According to DFT-PBEsol, rhombohedral Al2S3 [#167] (+3% biaxial strain in the (0001) plane) has a V/N of 17.8 Å^3/atom.
According to CHGNet 0.3.0 (machine-learned potential), orthorhombic Ag3LiS2 [#72] (+0.75% uniaxial strain along [100]) (remark: doubtful: it relaxed to a cell whose proportions differ from the given one's by over 8%) has a V/N of 21.7 Å^3/atom.
Measurements on BiNbO4 (P-1) find a volume of 13.55 Å³/atom (diffraction). According to SevenNet-l3i5 (machine-learned potential), BiNbO4 [I-4m2] has a V/N of 16.3 Å^3/atom.
At the DFT-PBEsol level, Fe3CoPdNi [Amm2] (+1.5% uniaxial strain along [001]) shows a V/N of 11.7 Å^3/atom.
In experiments on unstrained HfO2 (P21/c), the volume is 11.53 Å³/atom (diffraction). At the rev-vdW-DF2 level, HfO2 [Pca21] (+1.6% uniaxial strain along [010]) shows a V/N of 11.0 Å^3/atom.
At the AM05 level, Li6PAs [P-6m2] (+4.5% biaxial strain in the (10-10) plane) shows a V/N of 16.8 Å^3/atom.
According to DFT-PBEsol, hexagonal ScV3As5 [#189] has a V/N of 22.7 Å^3/atom.
At the PET-OMAD-S+D3(BJ) (machine-learned potential) level, ZrTiN2I2 [Pmm2] shows a V/N of 20.7 Å^3/atom.
At the MACE-MPA-0 (machine-learned potential) level, tetragonal TiNiCuAl [#99] shows a V/N of 13.4 Å^3/atom.
As measured, unstrained Si3N4 (P31c) has a volume of 10.49 Å³/atom (diffraction). At the PET-MAD-S 1.6 (machine-learned potential) level, alpha-Si3N4 (-0.5% uniaxial strain along [0001]) shows a V/N of 10.4 Å^3/atom.
According to rev-vdW-DF2, trigonal TaMoSe2Te2 [#156] has a V/N of 23.7 Å^3/atom.
According to r2SCAN+SOC, Ba2HfPbO6 [P4/mmm] has a V/N of 15.1 Å^3/atom.
As measured, NbAs2 (C2/m) has a volume of 18.01 Å³/atom (295 K, diffraction). According to AM05, monoclinic NbAs2 [#12] has a V/N of 17.7 Å^3/atom.
According to PET-OMat-S (machine-learned potential), cubic Fe2GeS4 [#227] (-0.8% biaxial strain in the (001) plane) has a V/N of 16.4 Å^3/atom.
Experiment gives unstrained GaS (P63/mmc) a volume of 21.57 Å³/atom (diffraction). According to PBE+D3(BJ), rhombohedral GaS [#166] (-2% uniaxial strain along [1-100]) has a V/N of 21.6 Å^3/atom.
According to EAM (force field), Fe2CoPd3Ni2 [Pmmm] has a V/N of 12.8 Å^3/atom.